[DFT (PBEsol)] monoclinic CsCr5Se8 [C2/m], 2 GPa: V/N = 20.5 Å³/atom
[PET-OMat-S (machine-learned potential)] orthorhombic Y4GeBiSe2 [Imma], 1.5 GPa: V/N = 26.0 Å³/atom
[r2SCAN meta-GGA] Hf3ZrO8 [P-4m2], -3% biaxial strain in the (001) plane, other dimensions held: electron effective mass = 1.15 m0
[r2SCAN meta-GGA] monoclinic PtRuGeSi [Pm]: V/N = 14.8 Å³/atom
[DFT (PBEsol)] orthorhombic CeIn2 [Cmmm]: B0 = 62 GPa
[r²SCAN-L] cubic CrZn3Se4 [P-43m], magnetic ordering: ferromagnetic (remark: doubtful: it includes the strain energy of another functional's geometry): ΔEf = -0.53 eV per atom
[SCAN+rVV10] tetragonal MgScCuZn [P4_2/mmc]: mean density of states in a window of roughly ±0.4 eV centred on EF = 0.620 states/eV per atom
[DFT-LDA] monoclinic NaBiPb2O6 [C2/m]: hole eff. mass (directional harmonic avg.) = 2.116 m0
[PET-MAD-S 1.6 (machine-learned potential)] orthorhombic BaTi2O5 [Pnma], -0.8% strain applied along the [010] axis: V/N = 13.8 Å³/atom [experiment: unstrained BaTi2O5 (C2): volume = 12.70 Å³/atom (293 K, diffraction)]
[rVV10] trigonal Pd2VMo2Se10 [P-3m1]: net magnetic moment μ = 0.08 μB/atom
[PET-OMat-S (machine-learned potential)] fcc Ti: V/N = 17.2 Å³/atom [experiment: Ti (P63/mmc): volume = 17.64 Å³/atom (diffraction)]
[HSE06 hybrid DFT] monoclinic Pb4Sn3S6Se [Cm]: calculated band gap = 0.23 eV
[HSE06 hybrid DFT] orthorhombic Ti4Ni2Si3Ge [Amm2], at the lattice parameters of Ti4Pd2Si3Ge: calculated band gap = 0.00 eV
[DFT-LDA] orthorhombic InAl3AsSb3 [Amm2]: ΔEf = -0.19 eV per atom
[MACE-MPA-0 (machine-learned potential)] cubic ThRhP [F-43m]: ΔEf = -0.96 eV per atom
[DFT (PBEsol)] Heusler MnPd2In, (001)-plane biaxial strain: +1%: net magnetic moment μ = 1.05 μB/atom
[HSEsol] Al5PtNi2 [I4/mmm], on the lattice of Fe5PtNi2: mean density of states in a window of roughly ±0.2 eV centred on EF = 0.141 states/eV per atom
[HSE06 hybrid DFT] tetragonal Ca2TaO4 [I4/mmm]: V/N = 13.5 Å³/atom
[MACE-MPA-0 (machine-learned potential)] rhombohedral CoPtCu5 [R3m]: softest optical mode frequency at q = 0 (negative if unstable) = 41.44 1/cm
[MACE-MPA-0+D3(BJ) (machine-learned potential)] C14H18Ag2Cl4N2 [C2/m], +3% biaxial strain in the (001) plane: E_strain = 1.963 meV per atom, average in-plane stress (tensile positive) = 0.836 GPa
[SevenNet-l3i5 (machine-learned potential)] Cu2InAlO4 [P2/m] (remark: without LO-TO splitting): ω_max(Γ) = 700 1/cm
[DFT (PBEsol)] Cu4Ni2SiGeO10 [Cm], +0.75% uniaxial strain along [001] (remark: doubtful): E_strain = 0.362 meV per atom, uniaxial stress σ (positive in tension) = 1.318 GPa
[HSE06 hybrid DFT] orthorhombic BaZn2Si2O7 [Cmcm], +3% shear, axes [100] and [001]: calculated band gap = 5.26 eV
[rev-vdW-DF2] triclinic SnAu2H8 [P-1], -1.6% strain applied along the [100] axis: calculated band gap = 0.00 eV
[r²SCAN+rVV10] ReTe2 [Pa-3]: V/N = 23.0 Å³/atom
[DD-r²SCANH] tetragonal PbCdF4 [P4/mmm]: calculated Eg (direct) = 6.811 eV
[HSE06 hybrid DFT] trigonal InAl3P3As [P3m1]: calculated band gap = 2.17 eV
[SevenNet-0 (machine-learned potential)] tetragonal Ni5Co2Sn [I4/mmm]: GH = 51.71 GPa, isotropic Young's modulus in the Voigt–Reuss–Hill (VRH) scheme = 141.8 GPa, elastic modulus C11 = 234.5 GPa, elastic modulus C12 = 165.5 GPa, elastic modulus C13 = 160.5 GPa, elastic modulus C33 = 210.8 GPa
[optB86b-vdW] tetragonal Sc5AuAg4 [P4/mmm]: mean density of states in a window of roughly ±0.2 eV centred on EF = 0.876 states/eV per atom
[HSE06 hybrid DFT] tetragonal IrPd2 [I4/mmm] (remark: doubtful: it includes the strain energy of another functional's geometry): ΔEf = 0.15 eV per atom
[DFT (PBEsol)] tetragonal Nb5IrGa2 [I4/mmm]: softest optical mode frequency at q = 0 (negative if unstable) = 33.60 1/cm
[HSE06 hybrid DFT] V7Ru [I4/mmm], -4.5% uniaxial strain along [001]: calculated band gap = 0.00 eV